Simulation summary

- PbZrCa2O6 (P4/mmm): SevenNet-l3i5 (machine-learned potential) formation enthalpy -2.27 eV atom⁻¹
- HfZrO4 (I41/a): DFT-PBE formation enthalpy -3.47 eV atom⁻¹
- GaYN2 (R-3m): DFT-PBEsol (remark: doubtful: it includes the strain energy of another functional's geometry) formation enthalpy -0.93 eV atom⁻¹
- Ru3WO8 (Cmmm): WC (remark: doubtful: it includes the strain energy of another functional's geometry) formation enthalpy -1.38 eV atom⁻¹
- alpha-MoNiO4: PBE+U formation enthalpy -1.82 eV atom⁻¹; vs experimental value: formation enthalpy = -251.3 kcal/mol (298 K)
- Pb2Ge2Se3Te3 (Cm): SCAN (remark: doubtful: it includes the strain energy of another functional's geometry) formation enthalpy -0.12 eV atom⁻¹
- Cd2SSe (R-3m): DFT (LDA) (remark: doubtful: it includes the strain energy of another functional's geometry) formation enthalpy -0.57 eV atom⁻¹
- Pb2SrBaO6 (P4/mmm): DFT-r2SCAN (remark: doubtful: it includes the strain energy of another functional's geometry) formation enthalpy -1.87 eV atom⁻¹
- TiHfSe4 (P-3m1): MACE-MPA-0 (machine-learned potential) (remark: doubtful: it includes the strain energy of another functional's geometry) formation enthalpy -1.20 eV atom⁻¹
- Sn2SSe (Pmn21): rev-vdW-DF2 formation enthalpy -0.53 eV atom⁻¹
- Cu7Ir (P4/mmm): DFT-PBE (remark: doubtful: it includes the strain energy of another functional's geometry) formation enthalpy 0.08 eV atom⁻¹
- W2TaO8 (Amm2): DFT-PBEsol formation enthalpy -2.41 eV atom⁻¹
- PtPdS2 (Pmmm), Pmmm ordered phase, 33% dissimilar pairs: DFT-PBEsol (remark: doubtful: it includes the strain energy of another functional's geometry) formation enthalpy -0.42 eV atom⁻¹
- MoWO6 (P21): DFT-PBEsol formation enthalpy -2.12 eV atom⁻¹
- InGa4P2Sb3 (R3m): PET-OMat-S (machine-learned potential) formation enthalpy -0.18 eV atom⁻¹
- Ga2SbAs (P3m1), P3m1 ordered phase, 12% dissimilar pairs: DFT-PBEsol formation enthalpy -0.18 eV atom⁻¹
- MnMg5Se2Te4 (Cm): DFT-PBE formation enthalpy -0.86 eV atom⁻¹
- Al2PtRh (P4/mmm): DFT-PBEsol formation enthalpy -1.01 eV atom⁻¹
- AlGa2In3N6 (Cm): DFT-PBE formation enthalpy -0.26 eV atom⁻¹
- Sb2Ga3As5 (Cm): DFT-PBE (remark: doubtful: the cells may differ in a second way, such as a distortion that only some of them made, so their differences needn't come from the stated change) formation enthalpy -0.11 eV atom⁻¹
- GaIn2AlSe6 (R3): DFT-PBEsol formation enthalpy -0.53 eV atom⁻¹
- Ti3NbSi4 (Pmmm): PET-OMat-S (machine-learned potential) formation enthalpy -0.49 eV atom⁻¹
- GeBi2Te4 (I-4m2): DFT (LDA) formation enthalpy -0.04 eV atom⁻¹; vs experimental value: GeBi2Te4 (alloy, R-3m): formation enthalpy = -114 kJ/mol (quantitative DTA)
- Cd7SeSTe5 (Cm): DFT (LDA) formation enthalpy -0.41 eV atom⁻¹
- ReO3 (P6322): DFT (LDA) formation enthalpy -1.88 eV atom⁻¹; vs experimental value: ReO3 (Pm-3m): formation enthalpy = -611.3 kJ/mol, or -1.584 eV/atom (298 K)
- Ti2ScKO6 (P4/mmm): DFT-PBE (remark: doubtful) formation enthalpy -2.80 eV atom⁻¹
- Hg3As2 (Pn-3m): DFT-r2SCAN (remark: doubtful: it includes the strain energy of another functional's geometry) formation enthalpy 0.35 eV atom⁻¹
- MgSiAs2 (P3m1): DFT-PBEsol formation enthalpy -0.11 eV atom⁻¹
- Sr2PNbTe6 (P-3m1): MACE-MPA-0 (machine-learned potential) formation enthalpy -0.61 eV atom⁻¹
- GaInAsSb (Pmm2): PW91 (remark: doubtful: it includes the strain energy of another functional's geometry) formation enthalpy -0.19 eV atom⁻¹
- TaAlS4 (I41md): DFT-PBEsol formation enthalpy -0.88 eV atom⁻¹
- Os2Co2O7 (Fd-3m): PBE+U formation enthalpy -1.26 eV atom⁻¹